Simulation summary

Cu2AgMg3 in P4/mmm, #123 by SOGGA11 => formation energy -0.15 eV per atom
AlYF6 in Fm-3m, #225 by r2SCAN (remark: doubtful) => hole mass (harmonic mean over directions) 3.872 m_e
Sn3N4 in Pnma, #62 by r2SCAN+SOC => mean electron effective mass 0.11 electron masses
ZrMoSi2 in Pmc21 by PET-OMat-S (machine-learned potential) => elastic Debye temperature 469.9 K
Al3In4NP6 in R3m, #160 by r2SCAN (remark: without LO-TO splitting) => highest zone-center phonon frequency 528 cm⁻¹
PdMoZrHf in P4mm, #99 by PBEsol => resistivity at 300 K 20.7 μΩ cm
Li3LaBi2 in P-3m1 by PET-OMat-S (machine-learned potential) (remark: without LO-TO splitting) => highest zone-center phonon frequency 338 cm⁻¹
Ba2SeS2 in Cmc21, #36 by SevenNet-l3i5 (machine-learned potential) => shear modulus (Hill average) 11.69 GPa, Young's modulus (Hill average) 31.35 GPa, highest zone-centre vibration of the computed cell 307.6 cm⁻¹, energy of mixing from Ba2Se3 and Ba2S3 in the Cmc21 structure 4.794 meV/atom, Poisson's ratio (Hill average) 0.340, longitudinal speed of sound in a polycrystal 3.295 km/s
Ga2In2AsSb3 in Pm, #6 by HSE06 => volume 30.3 Å³ per atom
Hg6STe5 in C222, #21 by Stillinger-Weber (force field) => volume 32.1 Å³ per atom
LaNa2AgI6 in R3, #146 by r2SCAN => static dielectric constant 9.9
Al4InP3As2 in R3m, #160, at p = 4.5 GPa by r2SCAN => volume 21.3 Å³ per atom
ScAg2Al3 in P6/mmm, on the lattice of ScCu2Al3 by PBEsol => density of states within about 0.2 eV of the Fermi level 0.272 states/eV per atom
rock-salt ZrC, (110) plane strained biaxially by +1.5% by PET-OMAD-S (machine-learned potential) => volume 13.0 Å³ per atom [expt.: unstrained ZrC (Fm-3m): volume 12.98 Å³/atom (298 K, diffraction)]
TiO3 in Cmcm, #63 by rev-vdW-DF2 (remark: doubtful) => mean electron effective mass 3.04 electron masses
LiGeSb in P63mc by PBEsol => density of states within about 0.2 eV of the Fermi level 0.181 states/eV per atom, shear modulus (Hill average) 15.13 GPa, Young's modulus (Hill average) 38.50 GPa, elastic constant C11 73.46 GPa, elastic constant C12 27.26 GPa, elastic constant C13 21.04 GPa
Ca2V2O7 in P-1, +1% biaxial strain in the (001) plane by r2SCAN => lowest optical phonon at the zone centre (negative if imaginary) 63.52 cm⁻¹, mean electronic relative permittivity 3.751, long-wavelength refractive index (mean over directions) 1.937
Ag2CdGeS4 in I-42m, +1% uniaxial strain along [100] by PBEsol => volume 22.3 Å³ per atom
In2Lu2S in R-3m, #166, lattice parameters set to Sc2In2S values by r2SCAN => lowest optical phonon at the zone centre (negative if imaginary) 50.81 cm⁻¹
CdHg3S3Te in Pmn21 by Stillinger-Weber (force field) => transverse speed of sound in a polycrystal 1.823 km/s, elastic Debye temperature 202.7 K
SrCaAuAg in F-43m by HSE06 => bulk modulus 36 GPa
ZnMg3Ge2O8 in Cm, #8 by PBEsol => highest zone-centre vibration of the computed cell 717.4 cm⁻¹
Ga2AlPd3O6 in C2/m, #12 by optB88-vdW => density of states within about 0.4 eV of the Fermi level 0.182 states/eV per atom, energy of mixing from PdGaO2 and PdAlO2 in the R-3m structure 4.467 meV/atom
AlInSSe in Pm, #6 by HSE06+D3 => calculated band gap 2.13 eV